Simulation summary

GaAlSb$_{2}$ [P-4m2, #115] by RPBE -> cell volume per atom 30.9 Å^3/atom
Mg2CdWTe6 [Pmmn] by SCAN (remark: doubtful: it includes the strain energy of another functional's geometry) -> relative total energy (Imm2 phase taken as zero) -16.03 meV per atom
Mo2ReS5Se [P3m1], strained +5.4% in shear between [1-100] and [0001] by PBE+D3(BJ) -> average nearest-neighbor distance 2.405 Å, min. Se–1NN distance 2.515 Å, maximum first-shell Se–neighbour separation r$_{max}$ 2.525 Å
Ta2O5 [I4/mmm] by DFT (PBE) -> cell volume per atom 19.3 Å^3/atom; vs experiment: Ta2O5 (Pmmm): volume 12.73 Å³/atom (diffraction)
Ta$_{4}$NbC$_{5}$ [R-3m, #166] by PET-MAD-S 1.6 (machine-learned potential) -> cell volume per atom 11.1 Å^3/atom
TaNbO$_{4}$ [Pmmm, #47], -1.2% [010] uniaxial strain by SevenNet-0 (machine-learned potential) -> cell volume per atom 12.1 Å^3/atom
B1 zirconium(III) nitride, +3% equibiaxial strain in (001), other strain components zero by r2SCAN meta-GGA -> mean density of states in a window of roughly ±0.2 eV centred on E$_{F}$ 0.347 states/eV per atom, ⟨v$_{F}$⟩ 9.768 10⁵ m/s, E$_{strained}$ − E$_{unstrained}$ 41.03 meV per atom, average in-plane normal stress (+ tensile, − compressive) 16.60 GPa
ZnSbAsO [P4/nmm, #129], P = 6 GPa by r2SCAN meta-GGA -> a 3.831 Å, unit cell dimension c 8.707 Å, crystallographic density D$_{x}$ 7.228 g/cm^3, average nearest-neighbor distance 2.374 Å, min. O–1NN distance 2.248 Å, maximum first-shell O–neighbour separation r$_{max}$ 2.248 Å
Ta$_{2}$ZrCN$_{2}$ [Cm, #8], keeping the Ta$_{2}$NbCN$_{2}$ lattice by DFT (PBE) -> average nearest-neighbor distance 2.090 Å, average nearest-neighbor distance at the 6-coordinate Zr site 2.235 Å
ScInNb2O8 [P2] by DFT (PBEsol) -> formation energy per atom -2.77 eV atom⁻¹
Ag (metallic silver) [Fm-3m, #225], +2% [001] uniaxial strain by DFT (PBE) -> cell volume per atom 17.9 Å^3/atom; vs experiment: unstrained Ag (Fm-3m): volume 17.06 Å³/atom (diffraction)
Ta$_{2}$MoSi$_{6}$ [C222, #21] by optB88-vdW (remark: doubtful: it includes the strain energy of another functional's geometry) -> formation energy per atom -0.32 eV atom⁻¹
NiAgIn [P6$_{3}$/mmc, #194], keeping the NiCuIn lattice by DFT (PBEsol) -> magnetic moment per atom 0.00 μ_B/atom
CdHgZnSe$_{3}$ [Imm2, #44] by PET-OMat-S (machine-learned potential) -> minimum optical phonon frequency ω$_{min}$ at the Γ point (imaginary modes negative) 29.79 cm⁻¹
MnFePtNi$_{9}$ [P4mm, #99], sheared by +3.6% between the [110] and [001] axes by DFT (PBE) -> magnetic moment per atom 1.01 μ_B/atom
Zn$_{2}$SSe [P3m1, #156], (0001)-plane biaxial strain: +2% by DFT (PBEsol) -> strain perpendicular to the (0001) plane -1.162 %